Simulation summary

compound & symmetry & system & expt. & functional & remark & mean atomic volume [A^3/atom] \\
\hline
monoclinic hafnium(IV) oxide & P2₁/c, no. 14 & +1% (010) biaxial strain & unstrained HfO2 (P21/c): volume = 11.53 Å³/atom (diffraction) & GGA-PBEsol & - & 11.5 \\
tetragonal Y₂PCl₃ & P4/mmm, no. 123 & -3% (100) biaxial strain & - & GGA-PBE & - & 25.8 \\
tetragonal NbBi & I4₁md, no. 109 & - & - & GGA-PBE & - & 23.3 \\
cubic perovskite caesium calcium chloride & Pm-3m, no. 221 & -3% (110) biaxial strain & - & r²SCAN+rVV10 & - & 29.8 \\
orthorhombic Sr₂OI₂ & Ibam, no. 72 & - & volume = 31.09 Å³/atom (173 K, diffraction) & MACE-MPA-0 (machine-learned potential) & - & 32.9 \\
cubic CdSc₂O₄ & Fd-3m, no. 227 & - & - & r2SCAN meta-GGA & - & 13.1 \\
orthorhombic ordered Mg₀.₅Zn₀.₅Se & Pmc2₁, no. 26 & - & - & MACE-MPA-0 (machine-learned potential) & - & 25.5 \\
BiSmCuO4 & I4mm & +2.4% uniaxial strain along [100] & - & PET-OMat-S (machine-learned potential) & - & 14.1 \\
tetragonal ordered Nb₀.₅Ta₀.₅Si & P4/mmm, no. 123 & - & - & r²SCAN+rVV10 & - & 16.8 \\
orthorhombic ordered GeS₀.₅Se₀.₅ & Amm2, no. 38 & - & - & DFT-LDA & - & 20.4 \\
tetragonal Co₂Ni & P4/nmm, no. 129 & - & - & optB86b-vdW & - & 10.6 \\
high quartz (silicon(IV) oxide) & - & +1.5% (11-20) biaxial strain & unstrained SiO2 (P6222): volume = 13.23 Å³/atom (diffraction) & BKS (force field) & - & 14.0 \\
tetragonal elemental iron & I4/mmm, no. 139 & - & Fe (Im-3m): volume = 11.70 Å³/atom (8 K, diffraction) & GGA-PBEsol & - & 10.2 \\
RbKPtI6 & F-43m & - & - & GGA-PBEsol & - & 38.0 \\
cubic Tl₃SbBr₆ & Fm-3m, no. 225 & P = 6 GPa & - & AM05 & - & 32.5 \\
tetragonal LuY₂O₄Cl & P4/mmm, no. 123 & P = 9 GPa & - & GGA-PBE & - & 14.8 \\
Ti2MoPt & Fm-3m & - & - & GGA-PBE & - & 15.5 \\
tetragonal CuSn₂SbCl₈ & P4mm, no. 99 & - & - & rev-vdW-DF2 & - & 26.9 \\
Pb4Zr2Sb2O13 & Imm2 & -3.6% uniaxial strain along [100] & - & GGA-PBEsol & - & 14.3 \\
hexagonal ordered ScIn₀.₅Ga₀.₅Se₃ & P-6m2, no. 187 & - & - & GGA-PBEsol & - & 25.2 \\
rhombohedral lanthanum iron oxide & R-3c, no. 167 & collinear AFM, moments changing sign from one (0001) plane to the next & LaFeO3 (Pnma): volume = 12.14 Å³/atom (275 K, diffraction) & GGA-PBEsol & - & 11.8 \\
WMoN2 & Pmm2 & -1% uniaxial strain along [100] & - & GGA-PBEsol & - & 9.9 \\
orthorhombic lead(II) titanate & Amm2, no. 38 & +2% (001) biaxial strain & unstrained PbTiO3 (P4mm): volume = 12.68 Å³/atom (298 K, diffraction) & MACE-MPA-0 (machine-learned potential) & - & 13.5 \\
monoclinic ordered In₀.₇₅Ga₀.₂₅Te₀.₃₇₅Se₀.₆₂₅ & Pm, no. 6 & +1% (001) biaxial strain & - & r²SCAN+D3(BJ) & - & 31.1 \\
rhombohedral ordered K₀.₅Li₀.₅Ta₀.₅Nb₀.₅O₃ & R3, no. 146 & - & - & revPBE & doubtful & 13.5 \\
monoclinic MnNiAs₂O₆ & C2/c, no. 15 & - & - & PBE+U & - & 12.2 \\
trigonal ordered Ga₀.₅Al₀.₅Sb & P3m1, no. 156 & - & - & PET-OMat-S (machine-learned potential) & - & 30.1 \\
hexagonal W₆AlSiC₄ & P-6m2, no. 187 & - & - & GGA-PBE & - & 12.4 \\
monoclinic Ag₂Cu₃Al₃ & C2/m, no. 12 & - & - & r2SCAN meta-GGA & - & 14.2 \\
trigonal Ga₂SbB₃N₆ & P3m1, no. 156 & - & - & PET-MAD-S 1.6 (machine-learned potential) & - & 9.3 \\
trigonal ordered Sn₀.₅Si₀.₅O₂ & P-3m1, no. 164 & - & - & MACE-MPA-0 (machine-learned potential) & - & 22.3 \\
tetragonal ordered PbTi₀.₅Hf₀.₅O₃ & P4mm, no. 99 & - & - & SevenNet-0 (machine-learned potential) & - & 13.9 \\